DFT results

Compound, Space group, Case, lab value, Method, Remark, Result
Co3Pd, "Imm2, orthorhombic", -, -, GGA-PBEsol, -, magnetic moment 1.42 μB/atom
Mg2GeSiN4, "P2_1, monoclinic", "carbon on the nitrogen site (C_N) (site 4 of 4), 1 in 16", -, vdW-DF, -, theoretical widest gap near the Fermi level 2.663 eV; theoretical gap between filled and empty levels 0.769 eV
Mg4ZnO5, C2/m, "Li substituting for Mg (site 1 of 2), 25% Li", -, PBE+D3(BJ), -, net spin moment of the cell 1 μB; largest spin moment on one atom 0.325 μB
TiAsCl, P3m1, "Sc substituting for Ti, under -1% of biaxial strain in the (0001) plane, 1 in 9", -, LDA, doubtful: it includes the strain energy of another functional's geometry, substitution energy -0.56 eV
FeSb2, "Pnnm, orthorhombic", -, -, GGA-PBEsol, doubtful, density of states within about 0.2 eV of the Fermi level 0.490 states/eV per atom
Cd4H5F3, P-43m, -, -, GGA-PBEsol, doubtful: it includes the strain energy of another functional's geometry, energy of mixing from CdF2 and CdH2 in the Fm-3m structure -3.922 meV/atom
MgCd2ZnS4 (11-20) surface, "P3m1, trigonal", 10.0 Å film, -, GGA-PBEsol, -, ionization potential 6.03 eV
In3Al2GaP2As4, "C2, monoclinic", -, -, WC, doubtful: it includes the strain energy of another functional's geometry, energy of mixing from In3Ga3P2As4 and In3Al3P2As4 in the P2 structure 2.558 meV/atom
C49 HfSi2 (001) surface, "Cmcm, orthorhombic", 7.3 Å film, "bulk HfSi2 (Cmcm): band gap 0 eV (metallic, no gap)", GGA-PBEsol, -, theoretical band gap 0.00 eV
AgI, "I-4m2, tetragonal", "neutral lithium interstitial defect (Li_i), under +3% of biaxial strain in the (001) plane, 32-atom cell, Ag-rich", -, r²SCAN, doubtful: it includes the strain energy of another functional's geometry, formation energy -0.38 eV
Cd2SSe, R3m, "(11-20) surface, 6.3 Å film", -, GGA-PBE, doubtful: it includes the strain energy of another functional's geometry, surface energy 0.40 J/m2
H2CdGeO4, Pm, "neutral H vacancy (site 2 of 2), 32-atom cell, from the pure elements", -, GGA-PBEsol, -, formation energy 2.68 eV
CrMoCN, "P3m1, trigonal", -, -, MACE-MPA-0 (machine-learned potential), -, elastic constant C44 148.9 GPa; Poisson's ratio (Hill average) 0.315; longitudinal speed of sound in a polycrystal 8.330 km/s; transverse speed of sound in a polycrystal 4.325 km/s; elastic Debye temperature 686.8 K
In2NSb, "P-4m2, tetragonal", -, -, optB88-vdW, -, density of states within about 0.4 eV of the Fermi level 0.433 states/eV per atom
In3NPAs (11-20) surface, "P3m1, trigonal", 4.0 Å film, -, GGA-PBE, -, ionization potential 5.28 eV
SnGe5N8, "Pm, monoclinic", -, -, SevenNet-l3i5 (machine-learned potential), -, volume 13.4 Å³/atom
CsPbBr3, I4/mcm, "(100) surface, 7.9 Å film", -, LDA, -, electron affinity 3.70 eV
Hf3Sb (0001) surface, "P6_3/mmc, hexagonal", 10.3 Å film, -, GGA-PBEsol, -, density of states within about 0.2 eV of the Fermi level 0.751 states/eV per atom
InGaSeTe, -, "neutral selenium vacancy (V_Se) in a sheet, 36-atom cell", -, HSE06@PBE, doubtful, ionization potential 5.22 eV
chalcopyrite CdGeAs2 (110) surface, -, 6.4 Å film, -, PW91, -, ionization potential 5.09 eV
β-Ga2Se3, -, "neutral hydrogen interstitial defect (H_i), 30-atom cell, Se-rich", -, GGA-PBEsol, doubtful: it includes the strain energy of another functional's geometry, formation energy 0.99 eV
Si2SeS3, "C2, monoclinic", -, -, GGA-PBEsol, -, formation energy -0.59 eV/atom
Ge2SSe, "Pmc2_1, orthorhombic", "2D slab, 1 layer", "Ge2SSe (alloy, Pnma): ionisation energy 5.6 eV (XPS)", r²SCAN, -, ionization potential 4.80 eV
TiNbO4, "I-4m2, tetragonal", -, -, GGA-PBE, -, lattice constant a 3.926 Å; lattice constant c 9.778 Å; density 4.513 g/cm³; mean distance to the nearest neighbour 2.006 Å; shortest distance between two atoms 2.005 Å